SCAN0 gives C10H18Br2N4S2Sn (space group P-1) (at 6 GPa) a computed smallest direct gap of 5.429 eV.
HISS gives CaRuPb2O6 (space group R-3) (R-3 order with 50% unlike pairs) (remark: doubtful) a computed band gap of 0.24 eV.
r2SCAN gives HfTiAsB (space group P63mc) a C33 of 290.9 GPa, a C44 of 135.1 GPa, a Hill-averaged Poisson ratio of 0.241, a longitudinal acoustic velocity (polycrystalline average) of 5.751 km s⁻¹, a transverse elastic wave velocity in the polycrystal of 3.360 km s⁻¹ and a Debye temperature from elastic constants of 444.6 K.
HSE06+D3 gives tungsten disulfide (WS2) (space group P-6m2, No. 187) (-0.75% biaxial strain in the (0001) plane) a computed smallest direct gap of 2.494 eV, a harmonic average of the effective mass of holes over crystal directions of 0.735 m_e, an energy relative to the unstrained structure of 1.967 meV per atom and an avg. in-plane stress (+ = tension) of -2.429 GPa. Measurements on WS2 (single layer, P63/mmc) find a hole mass of 0.4 m_e (monolayer, film, 110 K, ARPES). Measurements on unstrained WS2 (P63/mmc) find a smallest direct gap of 1.97 eV (spectroscopic ellipsometry).
GAM gives Ge2SSe3Sn2 (space group I4/mmm, No. 139) (at 3 GPa) a volume of 25.3 Å3/atom.
r2SCAN gives ErAuCu4 (space group F-43m) a volume of 14.6 Å3/atom.
r2SCAN+rVV10 gives MnNi2RhSe8 (space group C2/m, No. 12) (at 4 GPa) (remark: not the ground state) a density of states within about 0.4 eV of the Fermi energy of 0.353 states/eV per atom, a DOS spin polarization near E_F of 4.63 % and a largest on-site spin moment of 3.236 μ_B.
PET-MAD-S 1.6 (machine-learned potential) predicts that Y3Au2Al7 (space group R-3m) has a polycrystalline shear modulus in the Voigt-Reuss-Hill approximation of 49.43 GPa, an E_Hill of 124.4 GPa, a C11 of 142.9 GPa, a C12 of 41.05 GPa, a C13 of 62.75 GPa and a C33 of 156.9 GPa.
rev-vdW-DF2 predicts that lithium gallium selenide (LiGaSe2) (space group Pccm, No. 49) has an E_f of -0.80 eV atom⁻¹.
PBEsol predicts that Ba2BrCl3 (space group P-3m1, No. 164) has a volume of 28.4 Å3/atom.
HSE06 gives CsZnInCl6 (space group P312) a computed band gap of 5.25 eV.
r2SCAN gives GaGeMn (space group P4/nmm, No. 129) (spins alternating (001) planes) a volume of 15.7 Å3/atom.
GW (G0W0@r2SCAN) predicts that PbZnS2 (space group I-42d) has a computed smallest direct gap of 1.987 eV.
SCAN+rVV10 predicts that CaFMgP (space group P4/nmm, No. 129) has a volume of 17.6 Å3/atom.
HSE06 predicts that BaBiHgNa (space group F-43m, No. 216) (+1.5% biaxial strain in the (111) plane) has a volume of 34.5 Å3/atom.
HSE06 gives rubidium lead trichloride (RbPbCl3) (space group R-3c, No. 167) (on the lattice of RbPbBr3) a computed smallest direct gap of 3.543 eV and a harmonic average of the effective mass of holes over crystal directions of 0.354 m_e.
PBEsol gives ErGa4LuNi2 (space group Amm2, No. 38) an E_f of -0.67 eV atom⁻¹.
r2SCAN+D3(BJ) predicts that MoReS2Te2 (space group Cm) (+2.4% shear strain between [001] and [010]) has a density of states within about 0.4 eV of the Fermi energy of 0.235 states/eV per atom, an energy relative to the unstrained structure of 2.523 meV per atom and a stress in shear of 1.562 GPa.
MACE-MPA-0 (machine-learned potential) gives Co4Ge2Si2Ta3 (space group Immm, No. 71) (on the lattice of Zr3Co4Ge2Si2) a B_0 of 140 GPa.
PBEsol predicts that CGaW2 (space group P63/mmc, No. 194) has a volume of 13.1 Å3/atom.
mBEEF gives bromoform (CHBr3) (space group P63, No. 173) (at 8 GPa) an effective mass of electrons of 0.78 m_e.
PBEsol gives KO8S2Sc (space group C2/m, No. 12) an E_f of -2.17 eV atom⁻¹.
PBEsol+U predicts that DyPd2Pb (space group Fm-3m) has a density of states within about 0.2 eV of the Fermi energy of 2.194 states/eV per atom, a mean magnitude of the group velocity on the Fermi surface of 1.382 10⁵ m/s, a DOS spin polarization near E_F of -76.62 % and a largest on-site spin moment of 4.845 μ_B.
r2SCAN+rVV10 gives C4H5BrClN3 (space group P-1) (at 1.5 GPa) a computed band gap of 2.45 eV.
N12 gives Al2MnRu3 (space group P4/mmm, No. 123) (remark: not the ground state; doubtful: it includes the strain energy of another functional's geometry) an E_f of -0.45 eV atom⁻¹.
vdW-DF3-opt1 predicts that Al6Ni5Ru (space group Cmmm, No. 65) has a density of states within about 0.4 eV of the Fermi energy of 0.465 states/eV per atom.
GAM predicts that C5NbSi3W (space group P3m1, No. 156) has a density of states within about 0.2 eV of the Fermi energy of 0.321 states/eV per atom.
PBEsol predicts that Al6GaInSb8 (space group Cm, No. 8) has a volume of 29.8 Å3/atom.
PBEsol gives B4Fe2V (space group Immm, No. 71) a volume of 7.7 Å3/atom.
r2SCAN gives Sr3SiS (space group Pm-3m) an E_f of -0.93 eV atom⁻¹.
vdW-DF-C09 gives Al3Co2 (space group I4/mmm, No. 139) a density of states within about 0.2 eV of the Fermi energy of 0.604 states/eV per atom, a DOS spin polarization near E_F of -9.46 % and a largest on-site spin moment of 0.352 μ_B.
rev-vdW-DF2 predicts that HfS4Se2Sn2 (space group C2/m, No. 12) has a volume of 23.9 Å3/atom.